{"formula": "Ga2TeS", "sg": "R3m", "case": "sheet, 4 layers", "xc": "rev-vdW-DF2", "remark": "doubtful", "work function φ [eV]": 5.7}
{"formula": "TiNiSi₂", "sg": "Pmn2₁, No. 31", "case": "(100) slab, slab thickness = 7.6 Å", "xc": "PBEsol", "work function φ [eV]": 4.3}
{"formula": "ordered Zr₀.₅Ti₀.₅Se₂", "case": "2D sheet", "xc": "PBE", "work function φ [eV]": 5.3}
{"formula": "Ni₂InBi", "sg": "Pmn2₁, No. 31", "case": "(100) slab, slab thickness = 8.0 Å", "xc": "optB88-vdW", "work function φ [eV]": 4.2}
{"formula": "Fe2GeSi", "sg": "Pmn21", "case": "(010) surface, 11.0 Å film", "xc": "PBEsol", "work function φ [eV]": 4.8}
{"formula": "ordered Zr₀.₅Ti₀.₅Si", "case": "slab cut parallel to the (010) plane, film thickness ~14 Å, plane indexed on the ordered lattice", "xc": "PBE", "work function φ [eV]": 2.6}
{"formula": "Ti₂CN", "sg": "P4/mmm, No. 123", "case": "(110) slab, slab thickness = 10.7 Å", "xc": "PBE", "work function φ [eV]": 3.4}
{"formula": "η-AuSn₄", "sg": "Ccce, No. 68", "case": "(001) slab, slab thickness = 13.0 Å", "xc": "r²SCAN", "work function φ [eV]": 4.3}
{"formula": "ZrSnSe₂Te₂", "sg": "Pm, No. 6", "case": "2D sheet, 2-layer slab", "xc": "r²SCAN", "remark": "doubtful", "work function φ [eV]": 5.6}
{"formula": "B1 ZrC", "case": "(001) slab, slab thickness = 14.0 Å", "xc": "r2SCAN+rVV10", "work function φ [eV]": 4.1, "observed": "ZrC (Fm-3m): work function 3.8 eV"}
{"formula": "ScNbC2", "sg": "R-3m", "case": "(11-20) surface, 8.0 Å film", "xc": "r²SCAN", "work function φ [eV]": 3.8}
{"formula": "TaB", "case": "slab cut parallel to the (110) plane, ~11 Å thick, outermost Ta replaced by Nb", "xc": "PBEsol", "work function φ [eV]": 4.2}
{"formula": "1T-TiTe₂", "case": "2D sheet, 1-layer", "xc": "r²SCAN", "work function φ [eV]": 4.9, "observed": "TiTe2 (1T-CdI2 type, P-3m1): work function 5.5 eV ((001) face, very-low-energy electron diffraction)"}
{"formula": "CuO", "sg": "P42/mmc", "case": "(101) surface, 7.7 Å film", "xc": "RPBE", "work function φ [eV]": 5.3, "observed": "CuO (tenorite, C2/c): work function 5.3 eV"}
{"formula": "L12 PdCu₃", "case": "(111) slab, slab thickness = 6.4 Å", "xc": "PBE", "work function φ [eV]": 4.9}
{"formula": "ordered NiGe₀.₅Si₀.₅", "sg": "P2₁/m, No. 11", "case": "(010) slab, slab thickness = 3.4 Å", "xc": "PBEsol", "work function φ [eV]": 4.6}
{"formula": "Te-I", "case": "(101̄1) slab, slab thickness = 8.4 Å", "xc": "PBEsol+SOC", "remark": "doubtful", "work function φ [eV]": 4.6, "observed": "Te (hexagonal, P3121): work function 4.95 eV"}
{"formula": "HfZrCN", "sg": "P2₁/m, No. 11", "case": "(010) slab, slab thickness = 6.5 Å", "xc": "PBE", "work function φ [eV]": 3.3}
{"formula": "Pd2Si", "sg": "P-62m", "case": "(10-10) surface, 11.2 Å film", "xc": "PBEsol", "work function φ [eV]": 4.8, "observed": "Pd2Si (P-62m): work function 5.1 eV"}
{"formula": "MoP₂", "sg": "C2/m, No. 12", "case": "(100) slab, slab thickness = 3.7 Å", "xc": "PBE", "work function φ [eV]": 4.6}
{"formula": "Co", "case": "slab cut parallel to the (111) plane, ~8 Å thick, outermost Co replaced by Fe", "xc": "PBEsol", "work function φ [eV]": 5.3}
{"formula": "CoNiCuAl₃", "sg": "Amm2, No. 38", "case": "(010) slab, slab thickness = 6.1 Å", "xc": "vdW-DF-cx", "work function φ [eV]": 4.6}
{"formula": "rock-salt CdS", "sg": "Fm-3m", "case": "(110) surface, 5.7 Å film", "xc": "PBEsol", "work function φ [eV]": 4.9, "observed": "CdS (wurtzite, P63mc): work function 4.4 eV (n-type)"}
{"formula": "TaNb₂C₃", "sg": "Immm, No. 71", "case": "(001) slab, slab thickness = 14.3 Å", "xc": "PBE", "work function φ [eV]": 3.8}